Simulation summary

Q: What does r²SCAN give for tetragonal ordered Mg0.25Cd0.25Zn0.5S [#111]?
A: The ρ is 3.786 g/cm^3, the average nearest-neighbour interatomic distance is 2.386 Å, the cell parameter a is 5.549 Å, the cell length c is 5.636 Å and the mean S-site bond distance (CN = 4) is 2.418 Å.

Task: estimate the r²SCAN result for tetragonal Sc6Co2NiPt3 intermetallic [#107] (remark: doubtful).
Answer: polycrystalline transverse sound velocity 2.631 km s⁻¹ and θ_D from elastic constants 342.0 K

Q: What does r²SCAN give for tetragonal TaSiAs [#129]?
A: The cell parameter a is 3.501 Å, the cell length c is 7.877 Å, the ρ is 9.771 g/cm^3 and the average nearest-neighbour interatomic distance is 2.608 Å.
In experiments on TaSiAs (P4/nmm), a = 3.499, c = 7.857 Å (diffraction).

Task: estimate the HLE17 result for orthorhombic Al3P2As [#25].
Answer: orientationally averaged effective hole mass (harmonic average) 0.504 mₑ